We ran first-order quasi-harmonic phonons in HSE06 (with r²SCAN's k-mesh correction) on C1 Ta3 V3 (Fd-3m) and found that its volume at 300 K with vibrations by HSE06 is 14.25 Å³ per atom and its share of the positive part of the expansion at 300 K that modes with a negative Grüneisen parameter cancel, by HSE06 is 0.00 %. When anti-NiAs-type rhodium monoboride is calculated with first-order quasi-harmonic phonons in HSE06 (with r²SCAN's k-mesh correction), the volume at 300 K with vibrations by HSE06 is 10.05 Å³ per atom and the share of the positive part of the expansion at 300 K that modes with a negative Grüneisen parameter cancel, by HSE06 is 0.00 %. Measurements on Si2ON2 (Cmc21) find a volume of 11.76 Å³/atom (diffraction). When disilicon dinitride oxide (Cmc2₁) is calculated with first-order quasi-harmonic phonons in HSE06 (with r²SCAN's k-mesh correction), the volume at 300 K with vibrations by HSE06 is 11.97 Å³ per atom and the share of the positive part of the expansion at 300 K that modes with a negative Grüneisen parameter cancel, by HSE06 is 47 %. When orthorhombic praseodymium borate is calculated with first-order quasi-harmonic phonons in HSE06 (with r²SCAN's k-mesh correction), the volume at 300 K with vibrations by HSE06 is 12.22 Å³ per atom and the share of the positive part of the expansion at 300 K that modes with a negative Grüneisen parameter cancel, by HSE06 is 0.00 %.